1. trigonal ReTe2 (P-3m1): HSE06 maximum site-projected spin moment 1.848 μ_B
2. orthorhombic LiFe5F12 (Cmmm): r2SCAN maximum site-projected spin moment 3.970 μ_B
3. tetragonal GdAu4Al8Si (I4/mmm): PBE+U maximum site-projected spin moment 6.920 μ_B
4. tetragonal ErS2 (P4/nmm): r2SCAN maximum site-projected spin moment 2.874 μ_B
5. monoclinic CoWO3F (P2_1/c): r2SCAN maximum site-projected spin moment 2.630 μ_B
6. rhombohedral PtCo3SnS2 (R-3m): LDA (VWN) maximum site-projected spin moment 0.706 μ_B
7. orthorhombic KNiPO4 (Pna2_1): r2SCAN maximum site-projected spin moment 1.690 μ_B
8. tetragonal CoF2 (P4_2/mnm): PBEsol+U maximum site-projected spin moment 2.729 μ_B [lab value: ordered moment = 2.57 μB (for Co, at a low temperature)]
9. monoclinic Mn2Ti2O7 (C2/m): r2SCAN maximum site-projected spin moment 3.710 μ_B
10. monoclinic Sr2Mn2CuO5 (C2/m): PBE+U maximum site-projected spin moment 4.480 μ_B
11. Mn3CoP4O16 (Pm): PBE+U maximum site-projected spin moment 3.890 μ_B
12. tetragonal Sr2TiMoO6 (I4/m), [100] axis strained uniaxially by -1.5%: PBE (remark: doubtful) maximum site-projected spin moment 0.223 μ_B
13. triclinic SrV2P4O14 (P-1): PBEsol+U maximum site-projected spin moment 1.511 μ_B
14. rhombohedral Cs2Co3ZrF12 (R-3m): PBE+U maximum site-projected spin moment 2.790 μ_B
15. Gd2AuAl6Si4 (R-3m): PBE+U maximum site-projected spin moment 6.930 μ_B
16. EuSrHfZrO6 (F-43m), at 2 GPa: PBE maximum site-projected spin moment 6.658 μ_B